DFT results

## Mg3 Se4 Zn1 [No. 215]
TASK results
hole mass (harmonic mean over directions): 0.602 m_e

## Ag3 Au1 Ca4 P4 [No. 44]
mBEEF results
formation energy: -0.86 eV/atom

## Ag1 Cu1 In1 S4 Tl1 [No. 82]
LDA results
volume: 22.3 Å³/atom

## NbRu3 [I4/mmm]
PBEsol results
density of states within about 0.2 eV of the Fermi level: 1.052 states/eV per atom
mean Fermi velocity: 4.497 10⁵ m/s
Drude plasma energy (mean over directions): 7.191 eV
Drude plasma energy (in the basal plane): 7.068 eV
Drude plasma energy (along c): 7.431 eV
resistivity times mean free path, ρλ (mean over directions): 5.578 10⁻¹⁶ Ω m²

## Ge1 O5 Sr3 [No. 215], 10 GPa
LDA results
calculated band gap: 2.48 eV

## K2NiF4-type Rb2MgF4 [I4/mmm], +3% uniaxial strain along [100]
r2SCAN+D3(BJ) results
calculated band gap: 7.33 eV

## Pb2Ti3O8 [C2/m], +1% biaxial strain in the (010) plane
r²SCAN results
lattice constant a: 12.54 Å
lattice constant b: 5.974 Å
lattice constant c: 5.196 Å
density: 6.221 g/cm³
mean distance to the nearest neighbour: 2.001 Å
shortest distance from Pb to its first shell of neighbours: 2.284 Å

## Co2 Hf1 V1 [No. 123]
r²SCAN results
remark: doubtful
energy of mixing from CoV and CoHf in the Pm-3m structure: 69.49 meV/atom

## Ge1 Ir3 [No. 140]
r²SCAN results
density of states within about 0.4 eV of the Fermi level: 0.572 states/eV per atom

## Mg1 Pd2 Y1 [No. 225]
PBEsol results
volume: 18.5 Å³/atom

## Cu3 P1 S4 [No. 121]
PET-OMAD-S (machine-learned potential) results
volume: 16.7 Å³/atom
experiment: Cu3 P1 S4 (Pmn21): volume = 17.52 Å³/atom (diffraction)

## ScNbMoGa [P4mm]
PBEsol results
elastic constant C13: 88.56 GPa
elastic constant C33: 176.6 GPa
elastic constant C44: 51.58 GPa
Poisson's ratio (Hill average): 0.319
longitudinal speed of sound in a polycrystal: 5.280 km/s
transverse speed of sound in a polycrystal: 2.723 km/s

## Cl6 Cr1 Cs1 Na1 [No. 149], at the lattice parameters of CsNaMoCl6
r2SCAN+rVV10 results
largest spin moment on one atom: 2.271 μB

## Cd1 Cu2 Pb1 S1 Te3 [No. 8], at the lattice parameters of Cu2CdGeSTe3
BEEF-vdW results
density of states within about 0.2 eV of the Fermi level: 0.200 states/eV per atom

## As1 Na1 O4 Zn1 [No. 82]
PET-OMat-S+D3(BJ) (machine-learned potential) results
shear modulus (Hill average): 19.19 GPa
Young's modulus (Hill average): 51.16 GPa
elastic constant C11: 82.91 GPa
elastic constant C12: 42.41 GPa
elastic constant C13: 41.59 GPa
elastic constant C33: 54.77 GPa

## Nb1 Pt1 [No. 38], uniaxially strained by +1% along [001]
SCAN+rVV10 results
calculated band gap: 0.00 eV
experiment: unstrained Nb1 Pt1 (phase not stated): band gap = 0 eV (a metal, no gap)